{"compound": "Mo3WO12", "space_group": "P1", "method": "DFT (r2SCAN)", "remark": "doubtful", "hole mass (harmonic mean over directions) [m_e]": 3.024}
{"compound": "Sc3C", "space_group": "R-3m", "method": "DFT (r2SCAN)", "volume [Å³ per atom]": 19.8}
{"compound": "TiSn3S6Te2", "space_group": "P3m1", "method": "HSE06+D3(BJ)", "formation energy [eV per atom]": -0.67}
{"compound": "PtRh", "space_group": "P-6m2", "method": "DFT-PBEsol", "volume [Å³ per atom]": 14.4}
{"compound": "VAu", "space_group": "P21/m", "method": "HSE12+SOC", "volume [Å³ per atom]": 15.2}
{"compound": "Y3ScS4", "space_group": "Pm-3m", "method": "PET-OMAD-S (machine-learned potential)", "transverse speed of sound in a polycrystal [km/s]": 3.058, "elastic Debye temperature [K]": 377.6}
{"compound": "Ni10SnSb", "space_group": "C2/m", "method": "DFT (LDA)", "remark": "doubtful: it includes the strain energy of another functional's geometry", "energy of mixing from Ni5Sb and Ni5Sn in the Cmmm structure [meV/atom]": -4.980}
{"compound": "ScNiAs", "space_group": "F-43m", "method": "DFT (LDA)", "remark": "doubtful", "mean electron effective mass [electron masses]": 1.01}
{"compound": "NaLi3B2F10", "space_group": "C2/m", "method": "hybrid DFT (HSE06)", "theoretical smallest direct gap [eV]": 9.644}
{"compound": "chalcostibite copper antimony disulfide", "system": "under biaxial strain of -2.4% in the (100) plane", "method": "PET-OMat-S+D3(BJ) (machine-learned potential)", "volume [Å³ per atom]": 19.4, "observed": "unstrained CuSbS2 (Pnma): volume = 20.70 Å³/atom (diffraction)"}
{"compound": "Rb2SeCl4I2", "space_group": "I4/m", "method": "B3LYP", "theoretical smallest direct gap [eV]": 2.999}
{"compound": "Cu2Si", "space_group": "Fm-3m", "system": "on the lattice of Cu2Ge", "method": "DFT (LDA)", "remark": "without LO-TO splitting", "highest zone-center phonon frequency [cm⁻¹]": 306}